Calculated properties

stannite Cu2HgGeS4 (space group I-42m); hybrid DFT (HSE06); average volume per atom: 20.2 Å³ per atom; vs experimental value: volume 19.84 Å³/atom (diffraction)
Sr7Cu8MnO16 (space group I-4m2); r²SCAN+U; compression modulus: 120 GPa
pyroxene-type BiGaO3; hybrid DFT (HSE06); min[E_CB2(k) − E_CB1(k)] for k near the CBM (HSE06, up to 5 eV): 1.46 eV
ZrMo2O8 (space group C2/c); hybrid DFT (HSE06); average volume per atom: 13.1 Å³ per atom; vs experimental value: volume 13.00 Å³/atom (diffraction)